DFT results

PBE gives vanadium incorporated on the Ti sublattice in MnTi3O8 (#186) (on 1 of 6 sublattice sites) a total spin magnetic moment of the cell of 7 μ_B and a largest atomic spin magnetic moment of 2.854 μ_B.
PBEsol predicts that the (10-10) facet of Sn3SeTe2 (#164) (11.4 Å thick) has a CBM depth below vacuum of 4.31 eV.
r2SCAN+rVV10 gives the (11-20) facet of NbSi3C4 (#160) (7.8 Å thick) a work function φ of 4.37 eV.
In the lab, ZnMgO2 (alloy, P63mc) shows a band gap of 4.5 eV (film). HSE06 gives the (11-20) facet of ZnMgO2 (#156) (9.9 Å thick) a calculated lowest direct band-gap energy E_dir of 3.666 eV.
LDA predicts that Zn incorporated on the Sb sublattice (site 1 of 3) in BiSb3Se3Te3 (#8) (on 1 of 9 sublattice sites) has a calculated ε(lowest unoccupied) − ε(highest occupied) of 0.000 eV.
LDA (VWN) predicts that 2H-tantalum disulphide (#194) has an average DOS within approximately ±0.2 eV of the Fermi level of 0.755 states/eV per atom.
PBEsol gives the (11-20) facet of AgAu (#166) (7.2 Å thick) a mean NN distance of 2.801 angstrom, a film thickness measured between the outermost atomic centers of 5.693 angstrom and a shortest nearest-neighbor distance of 2.778 angstrom.
PBE+D3(BJ) predicts that TeCrO6 (#6) has an E_f of -1.06 eV atom⁻¹.
HSE06 gives La substituting for Ba (next to 3 S and 3 Se) in Ba3S2Se (P-6m2) (16.7% La) (remark: doubtful: the moment doesn't fit the electron count, so bands are partly filled on this k-mesh) a calculated largest energy gap near the Fermi level of 1.992 eV, a calculated ε(lowest unoccupied) − ε(highest occupied) of 0.000 eV, a total spin magnetic moment of the cell of 0.625 μ_B and a largest atomic spin magnetic moment of 0.160 μ_B.
When Sb2SeTe2 (R-3m) is measured, the volume is 30.32 Å³/atom (302 K, diffraction). PBE+D3(BJ) gives Sb2SeTe2 (R3m) a mean atomic volume of 29.4 Å³ per atom.
rev-vdW-DF2 gives a sheet of MoSeTe (#156) (2-layer slab) (remark: doubtful) an effective mass of electrons of 0.65 m0.
PBE+D3(BJ) gives a neutral Se antisite on the S site (site 4 of 5) in Mo4S5Se3 (#156) (supercell size: 36 atoms, reference: pure elements) a formation energy of 0.47 eV.